Simulation summary

[PBE] A-lanthanum(III) oxide: mean electronic relative permittivity = 4.823, long-wavelength refractive index (mean over directions) = 2.196, birefringence (extraordinary less ordinary index) = -0.018; vs observed: electronic permittivity 4 (from refractive index squared), refractive index 2
[PBEsol] c-boron phosphide: mean electronic relative permittivity = 9.305, long-wavelength refractive index (mean over directions) = 3.050, birefringence (extraordinary less ordinary index) = 0.000; vs observed: electronic permittivity 8.6 (zincblende), refractive index 3.1 (zincblende, visible range)
[LDA] AlNbO4 (P-4m2): mean electronic relative permittivity = 6.082
[PBEsol] rock-salt sodium fluoride (Fm-3m): mean electronic relative permittivity = 1.895, long-wavelength refractive index (mean over directions) = 1.377, birefringence (extraordinary less ordinary index) = 0.000; vs observed: electronic permittivity 1.7 (table mostly at 300 K), refractive index 1.326 (at 589 nm)
[PBE] cubic lithium bismuthide (remark: doubtful): mean electronic relative permittivity = 13.33
[LDA] ordered Sc₀.₂₅Al₀.₇₅N (P3m1), under an applied pressure of 8 GPa: mean electronic relative permittivity = 5.274, long-wavelength refractive index (mean over directions) = 2.296, birefringence (extraordinary less ordinary index) = -0.011
[PBE] HfZrSe4 (P21/m) (remark: doubtful): mean electronic relative permittivity = 13.31, long-wavelength refractive index (mean over directions) = 3.648
[PBEsol] ordered Cd₀.₅Zn₀.₅S (P-4m2), +2.25% biaxial strain in (001), no Poisson relaxation (remark: doubtful): mean electronic relative permittivity = 6.332, long-wavelength refractive index (mean over directions) = 2.516